[revTPSS] FeCoPtNi in Pmmm, +1.6% biaxial strain in the (010) plane: net magnetic moment μ = 1.41 μB/atom; vs experimental value: unstrained Fe0.25Co0.25Ni0.25Pt0.25 (alloy, Fm-3m): saturation moment per atom = 1.456 μB (50 K, isothermal magnetization curve)
[PBE] yavapaiite-type BaMoP2O8, (001)-plane biaxial strain: -0.8%: net magnetic moment μ = 0.17 μB/atom
[PBE] MnSbO3 in C2/c, spins alternating (100) planes: net magnetic moment μ = 0.00 μB/atom
[r2SCAN] KBaCoO3 in Cmce, #64: net magnetic moment μ = 0.00 μB/atom
[PBE] KLaRu2O6 in P4/mmm, #123 (remark: doubtful): net magnetic moment μ = 0.10 μB/atom
[LDA] EuZnSiSe4 in Ama2, +1% biaxial strain in the (010) plane: net magnetic moment μ = 1.00 μB/atom
[SCAN] MnFeCo2 in P4/mmm, #123: net magnetic moment μ = 2.30 μB/atom
[LDA] CoRhAl2 in P4/mmm, #123, external pressure of 12 GPa: net magnetic moment μ = 0.00 μB/atom
[PBEsol] TaAlCo6 in P-6m2, #187: net magnetic moment μ = 0.66 μB/atom
[PBEsol] Cu2HfVO4 in P4/mmm, on the lattice of Li2HfVO4: net magnetic moment μ = 0.27 μB/atom
[PBEsol] W3MoCrN5 in P3m1, +1% uniaxial strain along [0001], other dimensions held (remark: doubtful): net magnetic moment μ = 0.07 μB/atom
[PBE] VW2NbS8 in P3m1, +2.25% biaxial strain in the (0001) plane: net magnetic moment μ = 0.06 μB/atom
[r2SCAN] ZnGeVO4 in Pnma: net magnetic moment μ = 0.00 μB/atom
[PBEsol] NaMnP in P4/nmm, #129: net magnetic moment μ = 0.42 μB/atom
[PBE] Cu2MnGaSe4 in I-4, #82, (001)-plane biaxial strain: -1.6%: net magnetic moment μ = 0.50 μB/atom
[PBE] MgMnTe2 in R3m (remark: not the ground state): net magnetic moment μ = 1.25 μB/atom